Computed values

| Formula | Space group | Theory | Remark | Result | expt. |
|---|---|---|---|---|---|
| BeMn4Se5 | I-4 | a study of an altermagnet's splitting in HSE06 (with r2SCAN+rVV10's k-mesh correction) | from a coarse k-mesh | HSE06 mean altermagnetic band splitting 0.037 eV | - |
| AgSbS2 | P2/c | r2SCAN+rVV10 | - | net spin moment 0.0 μB/atom | - |
| Cr3SnO6 | R-3 | r2SCAN+U | - | ρ_calc 5.07 g/cc; ΔE vs. competing phases 87 meV per atom | - |
| CaLaIr3Al | P-6m2 | DFT-r2SCAN | - | volume per atom 18 Å^3/atom | - |
| Li3Co2RuO6 | C2/m | r2SCAN+U | - | formation enthalpy -1.7 eV atom⁻¹ | - |
| wurtzite ZnO | P63mc | DFT-r2SCAN | - | formation enthalpy -1.6 eV atom⁻¹ | formation enthalpy = -348.28 kJ/mol (zincite, 298 K) |
| CsSnPO4 | P-3 | DFT-r2SCAN | - | volume per atom 19 Å^3/atom | - |
| Ru2FeSn | Fm-3m | DFT-r2SCAN | - | maximum local moment m_max 3.35 μ_B; saturation magnetization 0.86 T; abs(P(E_F)) 8 % | ordered moment = 3.16 μB (for Fe, at 15 K, by neutron diffraction, on a powder), saturation moment per atom = 0.825 μB (Heusler, 77 K, in a field of 7 kOe) |
| Li5Ag5Cu2Se6 | C2 | DFT-r2SCAN | - | ρ_calc 5.69 g/cc; cohesive energy of the solid 3.15 eV atom⁻¹ | - |
| EuIrSi | Pnma | DFT-r2SCAN | - | bulk elastic modulus 118 GPa | - |
| SrRu2As2 | I4/mmm | r2SCAN+rVV10 | - | volume per atom 20 Å^3/atom | - |
| Rb3Pd2H3 | I4/mmm | DFT-HSE06 | - | calculated minimum direct band gap 1.77 eV | - |
| PtGaAl | R-3m | DFT-r2SCAN | - | calculated E_gap 0.0 eV | - |
| S2N2 | P21/c | r2SCAN+D4 | - | ρ_calc 2.30 g/cc; ΔE vs. competing phases 717 meV per atom | density = 2.3 g/cm³ (polymeric (SN)x, single crystal, X-ray density, single-crystal X-ray diffraction) |
| LaSc(BO3)2 | R-3 | DFT-r2SCAN | - | ρ_calc 4.24 g/cc; cohesive energy of the solid 7.03 eV atom⁻¹ | - |
| CaGd2SnC | P4/mmm | DFT-r2SCAN | - | ρ_calc 6.63 g/cc; ΔE vs. competing phases 28 meV per atom; cohesive energy of the solid 4.82 eV atom⁻¹; DOS at the Fermi level 0.09 per eV per atom | - |
| U4NiSi3 | I4/mcm | DFT-r2SCAN | - | volume per atom 18 Å^3/atom | - |
| K2CdNiF6 | Fm-3m | DFT-r2SCAN | - | formation enthalpy -2.7 eV atom⁻¹ | - |
| RbSnIO6 | P6322 | r2SCAN+rVV10 | - | modulus of rigidity (G) 26 GPa; modulus of elasticity 68 GPa | - |
| Ba2CuO2F2 | I4/mmm | DFT-r2SCAN | - | maximum local moment m_max 0.49 μ_B; saturation magnetization 0.00 T; E(lowest non-FM order) − E(FM) -62 meV per magnetic atom | - |
| Cs3NiBr5 | I4/mcm | DFT-PBE | - | volume per atom 42 Å^3/atom | - |
| Mn2CrTcO6 | P1 | r2SCAN+U | - | ρ_calc 5.60 g/cc | - |
| Cs2AcBr5 | P21/m | r2SCAN+rVV10 | - | volume per atom 43 Å^3/atom | - |
| KMn2FeS4 | C2/m | DFT-r2SCAN | - | net spin moment 0.0 μB/atom | - |